Simulation summary

Fe2CoPtNi8 (space group Amm2), -3.6% uniaxial strain along [001] by EAM (force field) → V/N 11.0 Å3/atom
In4STe5 (space group Cm) by GGA-PBEsol → theoretical direct band gap 0.449 eV
In2SbBi (space group P4mm), +2.4% biaxial strain in the (110) plane, other dimensions held by revTPSS (remark: doubtful) → D(E) averaged from about 0.2 eV below to about 0.2 eV above E_F 0.329 states/eV per atom
diniobium pentoxide (Nb2O5) (space group Pbam), +1% uniaxial deformation along [010], cell otherwise fixed by GGA-PBEsol (remark: doubtful: two programs disagree under PBEsol) → average electron effective mass 1.01 mₑ; vs expt.: Nb2O5 (α): electron mass 4 m_e (oxygen-deficient, n-type, Seebeck effect)
HfN2Zr (space group P4/mmm), uniaxially strained by -1% along [100] by rev-vdW-DF2 (remark: without LO-TO splitting) → highest-frequency Γ mode without LO–TO splitting 536 cm-1
HgLi2Mg (space group Fm-3m) by PET-MAD-S 1.6 (machine-learned potential) → lowest zone-centre optic mode frequency (negative when imaginary) 118.0 cm-1
AlLuPdZn (space group F-43m) by MACE-MPA-0 (machine-learned potential) (remark: without LO-TO splitting) → highest-frequency Γ mode without LO–TO splitting 213 cm-1
titanium orthosilicate (TiSiO4) (space group P-3m1) by r²SCAN → formation enthalpy -3.06 eV/atom
rock-salt carborundum by GGA-PBEsol → total density of states (TDOS) at E_F 0.156 states/eV per atom, avg. Fermi velocity v_F 4.632 10⁵ m/s, structural energy difference relative to the R3m form 661.2 meV per atom
MgNi2O4 (space group Fd-3m), spins ferromagnetic by r²SCAN (remark: doubtful: it includes the strain energy of another functional's geometry) → formation enthalpy -1.63 eV/atom
face-centered cubic iridium by CHGNet 0.3.0 (machine-learned potential) → arithmetic mean of the Voigt and Reuss shear moduli 76.35 GPa, VRH-averaged elastic modulus E 213.6 GPa, C11 432.8 GPa, C12 310.0 GPa, C44 88.32 GPa, ν_VRH 0.399; vs expt.: shear modulus 220 GPa (298 K), Young's modulus 520 GPa (polycrystal, annealed), C11 580 GPa (single crystal, 300 K), C12 242 GPa (fcc, 298 K), C44 270 GPa (0 K), Poisson's ratio 0.26
C7Si (space group P-43m), biaxially strained by +2% in the (001) plane by GGA-PBEsol → V/N 7.0 Å3/atom